First-principles data

| Formula | Space group | Case | measured | Method | Result |
|---|---|---|---|---|---|
| KNiCoSe2 | I-4m2, No. 119 | - | - | r2SCAN | net moment 0.00 μB per atom |
| La2CoMnO6 | P21/c | - | - | PBE | density 6.78 g/cm³; energy above competing phases -8 meV/atom; cohesive energy 6.06 eV/atom; states at Fermi level 0.11 per eV per atom |
| MnFe3As2 | P4mm, No. 99 | - | - | r2SCAN | volume 14.2 Å³ per atom |
| SrCaCo2N2 | Pmmm, No. 47 | - | - | r2SCAN | volume 16.2 Å³ per atom |
| rhombohedral iron trifluoride | R-3c, No. 167 | - | - | HSE06 | calculated least direct gap 5.46 eV |
| Fe6GeSi | P4/mmm | - | - | r2SCAN | density 7.80 g/cm³; energy above competing phases 28 meV/atom; cohesive energy 4.68 eV/atom; states at Fermi level 0.61 per eV per atom |
| MnSnO4 | P21/c | - | - | r2SCAN+U | calculated band gap 1.42 eV |
| manganese trifluoride | I4/mcm, No. 140 | - | MnF3 (C2/c): volume 12.55 Å³/atom (diffraction) | r2SCAN+U | volume 13.9 Å³ per atom |
| Zn3NiS4 | R3m, No. 160 | - | - | r2SCAN | energy of formation -0.81 eV per atom |
| KMnVO4 | P321, No. 150 | gap: HSE06, wavelength: 589, thickness: 500 | - | an independent-particle absorption spectrum (r2SCAN+U, shifted to HSE06's gap) | calculated height of the onset of absorption above the band gap 0.02 eV; spread of the onset of absorption between polarisations 0.09 eV; absorption coefficient at 589 nm 0.00 per μm; limiting solar efficiency of a film 500 nm thick 0.0 %; refractive index at 589 nm 1.93; birefringence at 589 nm 0.027 |
| K2HgF6 | Fm-3m, No. 225 | - | - | PBE | energy of formation -1.79 eV per atom |
| Li2Ba2O3 | I213 | - | - | HSE06 | calculated band gap 3.21 eV |
| CaCd2As2 | P-3m1, No. 164 | - | - | HSE06 | calculated least direct gap 0.96 eV |
| Nd2NiPtO6 | P21/c | - | - | r2SCAN+U | spin polarisation of a current along its best direction 0.0 %; largest altermagnetic splitting 0.00 eV; mean altermagnetic splitting 0.000 eV; lead of the best altermagnetic order over the best other -4.4 meV per magnetic atom |
| BaNiP2 | Cmcm, No. 63 | - | - | HSE06 | calculated least direct gap 1.61 eV |
| Mn3Fe4Pt6Al7 | P4mm, No. 99 | - | - | r2SCAN | energy of formation -0.62 eV per atom |
| KCaBi | P4/nmm | - | - | HSE06 | calculated band gap 1.49 eV |
| MnO(OH)·H2O | P21, No. 4 | - | - | r2SCAN | volume 7.6 Å³ per atom |
| W2CrB5 | Amm2, No. 38 | - | - | r2SCAN | net moment 0.20 μB per atom |
| LiGaI3 | P63/mcm, No. 193 | - | - | r2SCAN+rVV10 | density 4.34 g/cm³; energy above competing phases 41 meV/atom; cohesive energy 2.64 eV/atom |
| CaPdF6 | R-3m, No. 166 | - | - | HSE06 | calculated least direct gap 4.30 eV |
| K2TlBiCl6 | P21, No. 4 | - | - | r2SCAN+rVV10 | energy of formation -1.68 eV per atom |
| AgInTe | Pnma | - | - | r2SCAN+rVV10 | net moment 0.00 μB per atom |
| Mg5Be3B12 | R-3m, No. 166 | - | - | PBE | volume 9.2 Å³ per atom |